First-principles data

vdW-DF run on BAs (P63/mmc), [11-20] axis strained uniaxially by +1.5% finished: average volume per atom = 20.9 Å³ per atom [expt.: unstrained BAs (F-43m): volume = 13.63 Å³/atom (diffraction)]
DFT (PBEsol) run on ordered Cd0.4Hg0.6S0.6Se0.4 (R3m) finished: average volume per atom = 26.6 Å³ per atom
PET-OMAD-S (machine-learned potential) run on W2RbO6 (Fd-3m), biaxial ε_∥ = -0.8%, (001) plane finished: average volume per atom = 15.1 Å³ per atom
DFT (PBEsol) run on Y3Sc2InN6 (Cm), -0.75% biaxial strain in the (010) plane finished: average volume per atom = 12.8 Å³ per atom
DFT (PBE) run on NiNbAs (Pnma) finished: average volume per atom = 14.4 Å³ per atom
DFT (PBEsol) run on ordered Al0.25Sc0.5In0.125Ga0.125N (Cmmm) finished: average volume per atom = 10.5 Å³ per atom
PET-OMat-S (machine-learned potential) run on FeMnBi2O6 (R3) finished: average volume per atom = 12.9 Å³ per atom
DFT (PBE) run on TaLaP2Cl2 (R-3m) finished: average volume per atom = 23.2 Å³ per atom
DFT (PBE) run on delafossite CuRhO2 (R-3m) finished: average volume per atom = 12.1 Å³ per atom [expt.: volume = 11.71 Å³/atom (diffraction)]
PET-MAD-S 1.6 (machine-learned potential) run on hcp Sc (P63/mmc) finished: average volume per atom = 25.2 Å³ per atom [expt.: volume = 24.97 Å³/atom (diffraction)]
DFT-LDA run on ordered NaCl0.75Br0.25 (Pmmm) finished: average volume per atom = 20.3 Å³ per atom
r2SCAN meta-GGA run on B2 AlSc, biaxial ε_∥ = -2.4%, (001) plane finished: average volume per atom = 19.0 Å³ per atom